{"compound": "Ba3GeTe5", "space_group": "I4/mcm, #140", "method": "r²SCAN+rVV10", "magnetization M [Bohr magnetons per atom]": 0.00}
{"compound": "As2S9", "space_group": "R32, #155", "method": "hybrid DFT (HSE06)", "computed electronic band gap [eV]": 3.06}
{"compound": "Ca5As3", "space_group": "P63/mcm", "system": "(10-12) surface", "method": "PET-MAD, on structures that it relaxed and DFT didn't", "remark": "on (10−12), N next to Ca, H to As and Ca", "dissociation barrier of adsorbed NH3 (MLIP, on MLIP-relaxed structures) [eV]": 0.80, "energy of the NH3 dissociation transition state, optimised and evaluated with a machine-learned interatomic potential [eV]": -0.16}
{"compound": "Th2N", "space_group": "R-3m", "method": "DFT (r2SCAN)", "elastic shear modulus [GPa]": 37, "Young's modulus [GPa]": 94}
{"compound": "TiSn2", "space_group": "P6_222, #180", "method": "hybrid DFT (HSE06)", "E_f [eV per atom]": -0.18}
{"compound": "WRe3ON7H4", "space_group": "Pm, #6", "method": "r²SCAN+rVV10", "magnetization M [Bohr magnetons per atom]": 0.00}
{"compound": "RbDySe2", "space_group": "R-3m, #166", "method": "r²SCAN+rVV10", "ρ_calc [g/cm³]": 5.62, "energy relative to competing phases [meV atom⁻¹]": -192}
{"compound": "Sn2TeI2", "space_group": "R-3m, #166", "system": "H interstitial (H_i)", "method": "r²SCAN+rVV10, against HSE06's band edges", "donor level below the CBM [eV]": 0.97, "acceptor ionization energy [eV]": 0.27, "depth ΔE of the deepest defect level from the closer of Ec and Ev [eV]": 0.27, "formation energy of interstitial H⁺ with the Fermi level at the valence band maximum [eV]": 1.57}
{"compound": "MnAg3Au2", "space_group": "C2/m, #12", "method": "DFT (r2SCAN)", "mean atomic volume [Å³/atom]": 17.1}
{"compound": "Zr2IrAu2In", "space_group": "Amm2", "method": "DFT (LDA)", "E_f [eV per atom]": -0.56}
{"compound": "Ba21P4S14", "space_group": "C2/m, #12", "system": "no spin", "method": "r²SCAN+rVV10", "E_f [eV per atom]": -2.05}
{"compound": "Ce2HfO5", "space_group": "Pnma, #62", "method": "hybrid DFT (HSE06)", "computed minimum direct energy gap [eV]": 3.11, "computed band-gap energy (incl. SOC) [eV]": 3.06}
{"compound": "TaWTcC2N", "space_group": "Amm2, #38", "method": "DFT (r2SCAN)", "magnetization M [Bohr magnetons per atom]": 0.00}
{"compound": "trirutile nickel tantalate", "lab value": "volume = 11.33 Å³/atom (diffraction)", "method": "r²SCAN+U", "mean atomic volume [Å³/atom]": 11.3}
{"compound": "Ru2Rh3", "space_group": "R-3m, #166", "method": "DFT (r2SCAN)", "B0 [GPa]": 302}
{"compound": "YAlN2", "space_group": "Pnma", "method": "hybrid DFT (HSE06)", "computed electronic band gap [eV]": 1.94}
{"compound": "Ca2Sc2O5", "space_group": "Cmcm, #63", "method": "DFT (r2SCAN)", "magnetization M [Bohr magnetons per atom]": 0.00}
{"compound": "(210)-oriented ordered Sn0.1Ge0.4Si0.5 surface", "space_group": "I-4, #82", "method": "DFT (r2SCAN)", "E_surf [J m-2]": 1.29}
{"compound": "pašavaite (Pd3Pb2Te2)", "method": "r²SCAN+rVV10", "magnetization M [Bohr magnetons per atom]": 0.00}
{"compound": "OsIr3Al5", "space_group": "I4mm", "method": "DFT (r2SCAN)", "mean atomic volume [Å³/atom]": 13.6}
{"compound": "Mg2TaN3", "space_group": "C2/m, #12", "method": "hybrid DFT (HSE06)", "mean atomic volume [Å³/atom]": 10.3}
{"compound": "Th2ScC2As", "space_group": "P6_3/mmc, #194", "method": "DFT (r2SCAN)", "mean atomic volume [Å³/atom]": 20.1}
{"compound": "CsPd4S2", "space_group": "Cmmm", "method": "DFT (r2SCAN)", "elastic shear modulus [GPa]": 22, "Young's modulus [GPa]": 58}
{"compound": "(0001)-oriented Rb4Sc14Se14S7 surface", "space_group": "R3, #146", "method": "DFT (r2SCAN)", "E_surf [J m-2]": 0.33}
{"compound": "TlScZr2Se6", "space_group": "P-31m", "method": "DFT (r2SCAN)", "magnetization M [Bohr magnetons per atom]": 0.00}
{"compound": "Zr2GaN", "space_group": "P63/mmc", "system": "(10-10) surface", "method": "DFT (r2SCAN)", "E_surf [J m-2]": 1.57}
{"compound": "Sn2IrO6", "space_group": "Pmma, #51", "method": "DFT (r2SCAN)", "E_f [eV per atom]": -1.53}
{"compound": "Tl2Ir2O7", "space_group": "Imma", "method": "DFT (r2SCAN)", "ρ_calc [g/cm³]": 11.14, "energy relative to competing phases [meV atom⁻¹]": 24, "atomization energy per atom [eV per atom]": 4.38, "Fermi-level density of states [per eV per atom]": 0.28}
{"compound": "(100)-oriented NiAl6TiO12 surface", "space_group": "P-1, #2", "method": "DFT (r2SCAN)", "E_surf [J m-2]": 1.72}
{"compound": "K3Ir4P4", "space_group": "I4/mmm", "system": "(001) surface", "method": "r²SCAN+rVV10", "E_surf [J m-2]": 0.21}
{"compound": "SrGa4", "space_group": "I4/mmm, #139", "method": "DFT (r2SCAN)", "E_f [eV per atom]": -0.48}
{"compound": "Sc7Ge4", "space_group": "C2/m, #12", "method": "DFT (r2SCAN)", "largest local moment [μ_B]": 0.22, "spontaneous magnetization [T]": 0.00, "magnitude of the spin polarization at the Fermi level [%]": 0.00, "FM stabilisation energy against the most favourable competing order [meV per magnetic atom]": -10}